Computed values

Formula, Space group, observed, Theory, V/N [Å3/atom]
Cd2B3O6, I-43m, -, r2SCAN, 10
Be4HZr3, Imm2, -, r2SCAN, 13
Ge2Pt2Rb, I4/mmm, -, PBE, 25
HgOsY2, Fm-3m, -, r2SCAN+rVV10, 22
CdF6SnZn, P-421m, -, r2SCAN, 14
Cu2KO4, Cmmm, -, r2SCAN, 15
LuMo2O8Rb, P-3m1, -, r2SCAN, 20
KSb4F13, I-4, KSb4F13 (I4/m): volume 16.42 Å³/atom (diffraction), r2SCAN, 16
BaI2OSn, C2/m, -, r2SCAN+rVV10, 33
BaCuMnP2, I-4m2, -, r2SCAN+rVV10, 20
pyrochlore Cd2O7Sb2, -, -, r2SCAN, 12
BaGe2O7RbSc, P21/m, -, r2SCAN, 15
SrHf(BO3)2, R-3, -, r2SCAN+rVV10, 12
InK2O4Y, P2/m, -, r2SCAN, 15
CrB-type VB, Cmcm, "volume 9.16 Å³/atom (295 K, diffraction)", r2SCAN, 9
Sr2P2Se6, P21/c, volume 26.68 Å³/atom (diffraction), r2SCAN+rVV10, 27
K6O5Zn2, P42/mnm, -, r2SCAN, 20
Al3O8Rb7, I-4m2, -, r2SCAN, 21
O3Rb2Zr, Cmc21, -, r2SCAN, 20
PbZnF6, R-3, volume 13.86 Å³/atom (diffraction), r2SCAN, 14
BaPd3, R-3m, -, r2SCAN, 20
BIOsY2, P-6m2, -, PBE, 22
BiO5PPb, P-1, -, r2SCAN, 15
BiCs7Te, Amm2, -, rev-vdW-DF2, 63
AlGaS3, Cmc21, -, HSE06+D3, 19
GeIrTa, F-43m, -, r2SCAN+rVV10, 18
Ba4Sb2Te, I-42d, -, r2SCAN+rVV10, 41
Al4LaMg, F-43m, -, r2SCAN, 21
MnO5SbTl, P1, -, r2SCAN+U, 16
Ca6InO2Sb, Fm-3m, -, r2SCAN, 22
PrRu2P2, I4/mmm, -, LDA, 16
Te8Zr11, P2/m, -, r2SCAN+rVV10, 27